DFT results

Calculations on InB₄N₅ (Imm2) with DFT (LDA) yield a volume of 7.2 Å³/atom.

Calculations on Ti₃Pb (P6₃/mmc) with r2SCAN+rVV10 yield a volume of 18.2 Å³/atom.

With SevenNet-l3i5 (machine-learned potential), we obtain for ilmenite NiTiO3 (R-3) (remark: not the ground state) a volume of 10.4 Å³/atom. As measured, it has a volume of 10.11 Å³/atom (diffraction).

Calculations on YNi₂Si₂ (I4/mmm) with r2SCAN+rVV10 yield a volume of 14.7 Å³/atom. In experiments on it, the volume is 14.97 Å³/atom (diffraction).

Calculations on Rb₂BeO₂ (Ibam) with SevenNet-0 (machine-learned potential) yield a volume of 17.7 Å³/atom.

Calculations on AgTaPt₂ (Pmm2) with r2SCAN-L yield a volume of 16.4 Å³/atom.

With DFT-HSE06, we obtain for BeHgGe₂P₄ (I4̄) a volume of 19.8 Å³/atom.

Calculations on SnSb₂S₂Te₂ (R3m) (under uniaxial strain of +2.4% in the [11̄00] direction) with r2SCAN+rVV10 yield a volume of 28.6 Å³/atom.

Calculations on Mo₄Ir₃Pt (Cmm2) with r2SCAN+SOC yield a volume of 14.8 Å³/atom.

Calculations on Ag₂ZnPbS₄ (I4̄) (-1% isotropic strain within the (001) plane) with PET-OMat-S (machine-learned potential) yield a volume of 24.2 Å³/atom.

Calculations on IrPTe (P213) with DFT-PBEsol yield a volume of 18.2 Å³/atom.

Calculations on Zr2P2S (I4/mmm) with DFT-PBEsol yield a volume of 29.5 Å³/atom.

With EAM (force field), we obtain for Pd₅PtAg₂ (Immm) a volume of 15.1 Å³/atom.

Calculations on Ag₂Al₂Se₃S (C2) with DFT-HSE06 yield a volume of 23.9 Å³/atom.

Calculations on galena (PbS) (+1% isotropic strain within the (111) plane) with r2SCAN0 yield a volume of 26.7 Å³/atom. As measured, unstrained PbS (Fm-3m) has a volume of 25.86 Å³/atom (120 K, diffraction).

Calculations on MnAg2AuS4 (I-42m) with DFT-r2SCAN yield a volume of 21.6 Å³/atom.